First-principles data

rhombohedral Ta3Nb4C7 (R-3m), P_C defect (site 2 of 4), x_P = 14.3%
functional: DFT (PBEsol)
density of states within about 0.4 eV of the Fermi level: 0.369 states/eV per atom

orthorhombic HfZrTi2Si8 (Pmm2)
functional: DFT (PBEsol)
density of states within about 0.4 eV of the Fermi level: 0.271 states/eV per atom

tetragonal Fe2B (I4/mcm)
functional: HSE06 hybrid DFT
density of states within about 0.4 eV of the Fermi level: 0.301 states/eV per atom
spin polarisation near the Fermi level: -19.01 %
largest spin moment on one atom: 2.817 μB
experiment: ordered moment 1.9 μB (tetragonal CuAl2-type, for Fe)

hexagonal Nb2SSe3 (P-6m2), Sb_Nb defect (site 1 of 3), 1/12 substitution
functional: r2SCAN+D3(BJ)-ATM+SOC
density of states within about 0.4 eV of the Fermi level: 0.644 states/eV per atom

B2 NiMn (Pm-3m)
functional: r2SCAN+SOC
density of states within about 0.4 eV of the Fermi level: 0.470 states/eV per atom
largest spin moment on one atom: 3.833 μB
largest orbital moment on one atom, in size: 0.047 μB

kappa-Co3AlC
functional: r2SCAN meta-GGA
density of states within about 0.4 eV of the Fermi level: 0.680 states/eV per atom

NaCl-type InSe, Sc_In defect, x_Sc = 3.7%
functional: r2SCAN meta-GGA
remark: doubtful: the k-mesh, or the interpolation on it, may be too coarse
density of states within about 0.4 eV of the Fermi level: 0.361 states/eV per atom

WRhPtNi (I-4m2)
functional: DFT-LDA
density of states within about 0.4 eV of the Fermi level: 0.754 states/eV per atom

monoclinic Ta5Nb5W2 (C2/m)
functional: HISS
density of states within about 0.4 eV of the Fermi level: 0.912 states/eV per atom

Cu3Au-type TiPt3, Re_Pt defect, 1/24 substitution
functional: DFT (PBEsol)
density of states within about 0.4 eV of the Fermi level: 0.500 states/eV per atom

orthorhombic Ti6Zn5CoN2 (Imma), long dopant–dopant distance
functional: r2SCAN meta-GGA
density of states within about 0.4 eV of the Fermi level: 0.708 states/eV per atom
interaction energy of the pair (negative for attraction): -0.059 eV

hexagonal SrPd2In (P63/mmc)
functional: BEEF-vdW
density of states within about 0.4 eV of the Fermi level: 0.471 states/eV per atom